Calculated properties

When B$_5$Bi$_2$As$_2$Sb (R3m, no. 160) is calculated with DFT (PBEsol) (remark: without LO-TO splitting), the highest-frequency Γ mode without LO–TO splitting is 666 cm⁻¹. When rock-salt scandium nitride (+4.5% uniaxial strain along [111]) is calculated with DFT (PBEsol) (remark: without LO-TO splitting), the highest-frequency Γ mode without LO–TO splitting is 283 cm⁻¹. Measurements on ScN (Fm-3m) find a highest zone-centre phonon of 340.7 cm⁻¹ (film, spectroscopic ellipsometry). We ran PET-OMAD-S (machine-learned potential) on BaCu4As2 (Cmmm) (+2.4% biaxial strain in the (100) plane) (remark: without LO-TO splitting) and found that its highest-frequency Γ mode without LO–TO splitting is 261 cm⁻¹. When zinc-blende CdSe (F-43m) (-3% biaxial strain in the (110) plane) is calculated with bond-order (force field) (remark: without LO-TO splitting), the highest-frequency Γ mode without LO–TO splitting is 239 cm⁻¹. Experiment gives unstrained CdSe (zincblende, F-43m) a zone-centre TO phonon of 169 cm⁻¹ (300 K). When GdSeF (P4/nmm, no. 129) (on the lattice of GdSF) is calculated with DFT (r2SCAN) (remark: without LO-TO splitting), the highest-frequency Γ mode without LO–TO splitting is 354 cm⁻¹. When K$_3$Au$_3$H$_4$F$_2$ (Cm, no. 8) is calculated with DFT (PBEsol) (remark: without LO-TO splitting), the highest-frequency Γ mode without LO–TO splitting is 2258 cm⁻¹. We ran DFT (PBEsol) on MnGaSn (I4mm) (remark: not the ground state; without LO-TO splitting) and found that its highest-frequency Γ mode without LO–TO splitting is 225 cm⁻¹. We ran DFT (PBEsol) on ordered Sn$_{0.5}$Si$_{0.5}$As (I$\bar{4}$2d, no. 122) (remark: without LO-TO splitting) and found that its highest-frequency Γ mode without LO–TO splitting is 389 cm⁻¹. When BeZn$_3$Se$_4$ (P$\bar{4}$m2, no. 115) is calculated with r²SCAN+D3(BJ) (remark: without LO-TO splitting), the highest-frequency Γ mode without LO–TO splitting is 515 cm⁻¹. When Ti$_4$MoCu$_3$ (P4mm, no. 99) is calculated with hybrid DFT (HSE06) (remark: without LO-TO splitting), the highest-frequency Γ mode without LO–TO splitting is 292 cm⁻¹. When AlB2-type zirconium diboride (+4.5% shear strain between [11-20] and [1-100]) is calculated with DFT (r2SCAN) (remark: without LO-TO splitting), the highest-frequency Γ mode without LO–TO splitting is 833 cm⁻¹. When TaGeP (P4/nmm, no. 129) is calculated with HSE03 (remark: without LO-TO splitting), the highest-frequency Γ mode without LO–TO splitting is 369 cm⁻¹. When TaRh (P4/nmm, no. 129) is calculated with DFT (PBEsol) (remark: without LO-TO splitting), the highest-frequency Γ mode without LO–TO splitting is 198 cm⁻¹. When AgZn$_2$Ga (R3m, no. 160) (+3.38% shear strain between [1-100] and [11-20]) is calculated with DFT (PBEsol) (remark: without LO-TO splitting), the highest-frequency Γ mode without LO–TO splitting is 209 cm⁻¹. When K3NaCl4 (Cmmm) is calculated with MACE-MPA-0 (machine-learned potential) (remark: without LO-TO splitting), the highest-frequency Γ mode without LO–TO splitting is 164 cm⁻¹. When wurtzite gallium phosphide is calculated with DFT (r2SCAN) (remark: without LO-TO splitting), the highest-frequency Γ mode without LO–TO splitting is 375 cm⁻¹. When GaP (zincblende, F-43m) is measured, the highest zone-centre phonon is 365 cm⁻¹ (quoted experimental phonon frequency). When zincblende magnesium sulfide is calculated with hybrid DFT (HSE06) (remark: without LO-TO splitting), the highest-frequency Γ mode without LO–TO splitting is 335 cm⁻¹. Experiment gives MgS (Fm-3m) a highest zone-centre phonon of 240 cm⁻¹ (infrared spectroscopy). When Ga$_4$As$_2$BiP (I$\bar{4}$, no. 82) (+1.6% biaxial strain in the (110) plane) is calculated with DFT (PBEsol) (remark: without LO-TO splitting), the highest-frequency Γ mode without LO–TO splitting is 319 cm⁻¹. We ran DFT (PBEsol) on GeTiO3 (R-3) (remark: without LO-TO splitting) and found that its highest-frequency Γ mode without LO–TO splitting is 679 cm⁻¹. We ran DFT (r2SCAN) on In$_2$H$_2$O$_2$SeS (Pm, no. 6) (remark: without LO-TO splitting) and found that its highest-frequency Γ mode without LO–TO splitting is 3538 cm⁻¹. We ran DFT-LDA on NiAs-type aluminum phosphide (P6$_3$/mmc, no. 194) (at 2 GPa) (remark: without LO-TO splitting) and found that its highest-frequency Γ mode without LO–TO splitting is 452 cm⁻¹. We ran DFT (PBEsol) on La$_2$CuAsS$_5$ (Ima2, no. 46) (on the lattice of La2CuSbS5) (remark: without LO-TO splitting) and found that its highest-frequency Γ mode without LO–TO splitting is 362 cm⁻¹. We ran DFT (r2SCAN) on GaAlNP (P3m1, no. 156) (remark: without LO-TO splitting) and found that its highest-frequency Γ mode without LO–TO splitting is 680 cm⁻¹. We ran DFT (r2SCAN) on CrB-type yttrium monosilicide (remark: without LO-TO splitting) and found that its highest-frequency Γ mode without LO–TO splitting is 335 cm⁻¹.